AgTaO3 (Pm-3m) was studied in CHGNet 0.3.0 (machine-learned potential) (remark: without LO-TO splitting), where its highest-frequency Γ mode without LO–TO splitting equals 518 cm^-1.
A sheet of TiS2 was studied in GFN1-xTB (tight binding) (remark: without LO-TO splitting), where its highest-frequency Γ mode without LO–TO splitting equals 306 cm^-1.
fluorite-type CoSi2 (Fm-3m, cubic) (-1% isotropic strain within the (001) plane) was studied in GFN1-xTB (tight binding) (remark: without LO-TO splitting), where its highest-frequency Γ mode without LO–TO splitting equals 345 cm^-1.
Within PET-OMat-S (machine-learned potential), BaFe2ZrO6 (P4/mmm, tetragonal) (remark: without LO-TO splitting) is found to have a highest-frequency Γ mode without LO–TO splitting of 773 cm^-1.
ordered PbGe0.6Si0.4 (Cm, monoclinic) was studied in PET-MAD-S 1.6 (machine-learned potential) (remark: without LO-TO splitting), where its highest-frequency Γ mode without LO–TO splitting equals 342 cm^-1.
ordered Hg0.5Zn0.5Te (P3m1, trigonal) was studied in MACE-MPA-0 (machine-learned potential) (remark: without LO-TO splitting), where its highest-frequency Γ mode without LO–TO splitting equals 155 cm^-1.
Hf2Ta3C5 (R-3m, rhombohedral) was studied in PET-MAD-S 1.6 (machine-learned potential) (remark: without LO-TO splitting), where its highest-frequency Γ mode without LO–TO splitting equals 660 cm^-1.
Within MACE-MPA-0 (machine-learned potential), Pb2Zr2Ni3O8 (I4/mmm) (remark: doubtful: it relaxed to a cell whose proportions differ from the given one's by over 8%; without LO-TO splitting) is found to have a highest-frequency Γ mode without LO–TO splitting of 573 cm^-1.
Within r2SCAN, rock-salt InTe (remark: without LO-TO splitting) is found to have a highest-frequency Γ mode without LO–TO splitting of 81 cm^-1.
Within MACE-MPA-0 (machine-learned potential), Ti2MoN3 (P-3m1, trigonal) (remark: without LO-TO splitting) is found to have a highest-frequency Γ mode without LO–TO splitting of 494 cm^-1.
KAsGeO (R3m, rhombohedral) was studied in MACE-MPA-0 (machine-learned potential) (remark: doubtful: it relaxed to a cell whose proportions differ from the given one's by over 8%; without LO-TO splitting), where its highest-frequency Γ mode without LO–TO splitting equals 844 cm^-1.
Within PBEsol, Mg4GeBr4 (P-43m, cubic) (remark: without LO-TO splitting) is found to have a highest-frequency Γ mode without LO–TO splitting of 268 cm^-1.
Within SevenNet-0 (machine-learned potential), Au2ScGaSe4 (P-3m1, trigonal) (remark: without LO-TO splitting) is found to have a highest-frequency Γ mode without LO–TO splitting of 251 cm^-1.
Within PET-MAD-S 1.6 (machine-learned potential), In4PAs2Sb (Pm) (remark: without LO-TO splitting) is found to have a highest-frequency Γ mode without LO–TO splitting of 293 cm^-1.
ordered Sn0.25Si0.75 (P3m1, trigonal) ([11-20] axis strained uniaxially by -1.6%) was studied in PET-OMAD-S (machine-learned potential) (remark: without LO-TO splitting), where its highest-frequency Γ mode without LO–TO splitting equals 451 cm^-1.
Ru3Rh (Pm-3m, cubic) was studied in r2SCAN (remark: without LO-TO splitting), where its highest-frequency Γ mode without LO–TO splitting equals 173 cm^-1.
CaTiO3 (P4mm) was studied in LDA (remark: without LO-TO splitting), where its highest-frequency Γ mode without LO–TO splitting equals 664 cm^-1.
B1 PbTe was studied in LDA (remark: without LO-TO splitting), where its highest-frequency Γ mode without LO–TO splitting equals 55 cm^-1. As measured, it has a highest zone-centre phonon of 25.81 cm⁻¹ (rocksalt, single crystal, 100 K, inelastic neutron scattering).
Within PET-OMAD-S (machine-learned potential), ZrSi2CGe2 (P3m1) (remark: without LO-TO splitting) is found to have a highest-frequency Γ mode without LO–TO splitting of 724 cm^-1.
Within SevenNet-l3i5 (machine-learned potential), V2InO4 (Fd-3m, cubic) (remark: not the ground state; without LO-TO splitting) is found to have a highest-frequency Γ mode without LO–TO splitting of 568 cm^-1.
Within CHGNet 0.3.0 (machine-learned potential), marcasite RuP2 (-1.5% isotropic strain within the (100) plane) (remark: without LO-TO splitting) is found to have a highest-frequency Γ mode without LO–TO splitting of 341 cm^-1.
Within PBE, B2 RuAl (remark: without LO-TO splitting) is found to have a highest-frequency Γ mode without LO–TO splitting of 309 cm^-1.
A-type Y2O3 (P-3m1, trigonal) (-2% isotropic strain within the (10-10) plane) was studied in PBEsol (remark: without LO-TO splitting), where its highest-frequency Γ mode without LO–TO splitting equals 516 cm^-1. Experimentally, unstrained Y2O3 (Ia-3) has a highest zone-centre phonon of 592 cm⁻¹ (powder, Raman).
Within optB88-vdW, 1T-HfSe2 (-1.5% isotropic strain within the (0001) plane) (remark: without LO-TO splitting) is found to have a highest-frequency Γ mode without LO–TO splitting of 219 cm^-1.
Within PBE, CeB6 (Pm-3m, cubic) ([111] axis strained uniaxially by -0.5%) (remark: without LO-TO splitting) is found to have a highest-frequency Γ mode without LO–TO splitting of 1304 cm^-1. As measured, unstrained CeB6 (Pm-3m) has a highest zone-centre phonon of 1271 cm⁻¹ (single crystal, 300 K, Raman scattering).
Within PBEsol, α-GeTe (P = 1.5 GPa) (remark: without LO-TO splitting) is found to have a highest-frequency Γ mode without LO–TO splitting of 117 cm^-1. Experimentally, GeTe (rhombohedral ferroelectric, R3m) at ambient pressure has a highest zone-centre phonon of 127 cm⁻¹ (Raman scattering).
Within SevenNet-0 (machine-learned potential), SrZnSi2O6 (C2/c) (remark: without LO-TO splitting) is found to have a highest-frequency Γ mode without LO–TO splitting of 1008 cm^-1.
Within r2SCAN, ordered AlP0.5As0.5 (P3m1, trigonal) (remark: without LO-TO splitting) is found to have a highest-frequency Γ mode without LO–TO splitting of 468 cm^-1.
ZrO2 (P42/nmc) was studied in RPBE (remark: without LO-TO splitting), where its highest-frequency Γ mode without LO–TO splitting equals 614 cm^-1. Measurements on ZrO2 (P42/nmc) find a highest zone-centre phonon of 648 cm⁻¹ (tetragonal, powder, Raman spectroscopy).
Within PBEsol, Co2AgCu (P-6m2) (remark: without LO-TO splitting) is found to have a highest-frequency Γ mode without LO–TO splitting of 265 cm^-1.
AuAlTe2 (R-3m) was studied in PBE (remark: without LO-TO splitting), where its highest-frequency Γ mode without LO–TO splitting equals 238 cm^-1.
Within SevenNet-l3i5 (machine-learned potential), SrAuBi (P63/mmc, hexagonal) (remark: without LO-TO splitting) is found to have a highest-frequency Γ mode without LO–TO splitting of 90 cm^-1.